Task: estimate the DFT-r2SCAN result for orthorhombic AlNaP2S6 (space group #43).
Answer: volume 23.6 Å3/atom

Q: What does optB86b-vdW give for orthorhombic GaCa (space group #63)?
A: The volume is 25.2 Å3/atom.

Task: estimate the DFT-r2SCAN result for orthorhombic InLa2N (space group #63).
Answer: volume 24.4 Å3/atom

Task: estimate the r2SCAN+U+rVV10 result for triclinic WVMg2O6 (space group #1).
Answer: volume 10.4 Å3/atom

Q: What does PBE0 give for rhombohedral Hf7Ba2O16 (space group #148)?
A: The volume is 12.9 Å3/atom.

Q: What does DFT-r2SCAN give for zinc-blende AlP (space group #216)?
A: The volume is 20.5 Å3/atom.

When Lu2BaTe4 (Pnma) is measured, the volume is 33.78 Å³/atom (293 K, diffraction).
Task: estimate the DFT-r2SCAN result for orthorhombic Lu2BaTe4 (space group #62).
Answer: volume 34.5 Å3/atom

Q: What does DFT-r2SCAN give for orthorhombic PdCa3Si3 (space group #63)?
A: The volume is 21.4 Å3/atom.

In the lab, AlHoO3 (Pnma) shows a volume of 10.16 Å³/atom (diffraction).
Task: estimate the r2SCAN+rVV10 result for orthorhombic AlHoO3.
Answer: volume 10.0 Å3/atom

Task: estimate the DFT-r2SCAN result for Sc4Zn3Al (space group R-3m).
Answer: volume 18.7 Å3/atom

Q: What does r2SCAN+rVV10 give for monoclinic MoSn3O6 (space group #15)?
A: The volume is 16.2 Å3/atom.

Measurements on Ca3GeN (Pm-3m) find a volume of 21.53 Å³/atom (diffraction).
Q: What does DFT-PBEsol give for cubic Ca3GeN (space group #221)?
A: The volume is 21.5 Å3/atom.

Q: What does DFT-PBEsol give for La2Te (space group I4/mmm)?
A: The volume is 30.5 Å3/atom.

Q: What does DFT-HSE06 give for Bi6TiO8(PO4)2 (space group C2)?
A: The volume is 14.1 Å3/atom.

Task: estimate the DFT-r2SCAN result for hexagonal Fe3MnTi2 (space group #194).
Answer: volume 13.5 Å3/atom

Task: estimate the HSE06+D3 result for orthorhombic ZrGeTe3 (space group #62).
Answer: volume 29.7 Å3/atom

In experiments on BiSrO2Br (Cmcm), the volume is 20.88 Å³/atom (diffraction).
Task: estimate the HSE06+D3 result for orthorhombic BiSrO2Br (space group #63).
Answer: volume 20.0 Å3/atom

Measurements on NbN (Fm-3m) find a volume of 10.50 Å³/atom (diffraction).
Task: estimate the DFT-r2SCAN result for ε-NbN.
Answer: volume 10.9 Å3/atom

Task: estimate the r2SCAN+rVV10 result for shandite Sn2Rh3S2.
Answer: volume 17.5 Å3/atom

When Nb2CaO4 (Pbcm) is measured, the volume is 12.55 Å³/atom (diffraction).
Task: estimate the DFT-r2SCAN result for orthorhombic Nb2CaO4 (space group #57).
Answer: volume 12.6 Å3/atom

Task: estimate the DFT-r2SCAN result for tetragonal In3CuP2S2 (space group #115).
Answer: volume 23.5 Å3/atom

Task: estimate the DFT-r2SCAN result for cubic AuNaSb (space group #216).
Answer: volume 23.8 Å3/atom

Task: estimate the r2SCAN+rVV10 result for orthorhombic TaTe3 (space group #63).
Answer: volume 26.9 Å3/atom

Q: What does DFT-r2SCAN give for orthorhombic PdCa (space group #63)?
A: The volume is 23.1 Å3/atom.